Simulation summary

## Ba$_2$IrRuSi$_2$ in P$\bar{4}$m2, no. 115
r²SCAN+rVV10 results
bulk modulus K: 33 GPa

## Na2Sr3PbO6 in C2/m
DFT-r2SCAN results
splitting of the top two valence bands: 0.00 eV

## NaSbS2 in C2/m
DFT-r2SCAN results
theoretical smallest direct band-gap energy E$_g$,dir: 0.61 eV
bandgap calculated with spin–orbit coupling (SOC): 0.59 eV
experimental value: NaSbS2 (alloy, Fm-3m): smallest direct gap 2.0 eV (film, optical absorption); NaSbS2 (monoclinic, C2/c): band gap 1.73 eV (powder, 300 K, UV-Vis diffuse reflectance)

## Ge$_2$MgPr$_2$ in P4/mbm, no. 127
DFT-r2SCAN results
modulus of rigidity (G): 49.9 GPa
elastic modulus (E): 121 GPa
Poisson's ratio: 0.21
D$_{calc}$: 5.98 g/cm³
bulk modulus: 68.4 GPa
A^U: 0.73